Computed values

ferroelectric LiNbO3 in R3c, -1% uniaxial strain along [1-100]
functional: DFT (r2SCAN)
remark: without LO-TO splitting
highest-frequency Γ mode without LO–TO splitting: 891 cm-1
measured: unstrained LiNbO3 (R-3): highest zone-centre phonon = 738 cm⁻¹ (powder, Raman scattering)

intermetallic AgInBi2 in Immm
functional: AM05
density of states N(E) averaged over approximately E_F ± 0.2 eV: 0.455 states/eV per atom
mean Fermi speed: 8.701 10⁵ m/s

ordered Mg0.5Zn0.5O in P4/mmm, +3% axial strain along [110] at fixed cross-section
functional: DFT-PBEsol
lowest optical phonon frequency at Γ (imaginary shown as negative): 147.8 cm-1
mean electronic dielectric constant ε_∞: 4.359

rhombohedral BiAlO3 in R3c, under biaxial strain of -3% in the (0001) plane
functional: RPBE
electron band mass: 0.37 m_e

Mg2Zn2SSe3 in P3m1, -1% biaxial strain in the (0001) plane
functional: PET-MAD-S 1.6 (machine-learned potential)
strain energy: 1.607 meV per atom
direction-averaged in-plane stress σ_ip (positive for tension): -1.103 GPa

barium silver zirconium telluride BaAg2ZrTe4 in Cmm2
functional: hybrid DFT (HSE06)
theoretical energy gap: 1.93 eV

titanium chromium carbide TiCrC2 in R-3m
functional: DFT-PBEsol
remark: without LO-TO splitting
highest-frequency Γ mode without LO–TO splitting: 734 cm-1

magnesium zirconium osmium carbide MgZrOs2C4 in P4mm, under biaxial strain of +2% in the (110) plane
functional: CHGNet 0.3.0 (machine-learned potential)
V/N: 12.4 Å3/atom